We ran AM05 on Y2Cl3 (C2/m) (+2.4% biaxial strain in the (001) plane) and found that its calculated direct gap Eg,dir is 0.820 eV. In experiments on Y2Cl3 (C2/m), the optical gap is 1.14 eV (at room temperature, from optical reflectance, on a pressed powder).
We ran PBEsol on MnNiF4 (#65) (uniaxial strain ∥ [100]: -2.4%) and found that its largest local magnetic moment (spin contribution) is 4.319 Bohr magnetons, its strain energy is 3.902 meV/atom and its stress along the uniaxial loading direction (positive for tension) is -3.957 GPa.
When ZrSiO4 (#125) is calculated with r2SCAN, the calculated E_gap is 3.8 eV. Experiment gives ZrSiO4 (body-centred tetragonal, I41/amd) a band gap of 6.5 eV (approximate).
When NbWCSi (Pmm2) is calculated with LDA, the DOS within ~0.2 eV of EF is 0.436 states/eV per atom and the ⟨vF⟩ is 4.122 10⁵ m/s.
We ran PET-MAD-S 1.6 (machine-learned potential) on ordered W0.25Mo0.75 (#10) (under biaxial strain of +3% in the (001) plane) and found that its strain energy is 31.18 meV/atom and its mean in-plane stress σ∥ (positive = tensile) is 10.23 GPa.
We ran PET-OMat-S (machine-learned potential) on hexagonal ReB2 (P63/mmc) (+2% uniaxial strain along [1-100], other dimensions held) and found that its frequency of the lowest Γ-point optical mode (negative values denote imaginary frequencies) is 146.8 cm-1.
When CaZnAsI (Pmm2) is calculated with WC, the calculated E_gap is 1.0 eV.
When CsCl-type PdIn (under an applied pressure of 2.5 GPa) is calculated with PBEsol, the DOS within ~0.2 eV of EF is 0.339 states/eV per atom, the ⟨vF⟩ is 10.62 10⁵ m/s and the melting point is 1437 K. In the lab, PdIn (Pm-3m) at ambient pressure shows a melting point of 1558 K.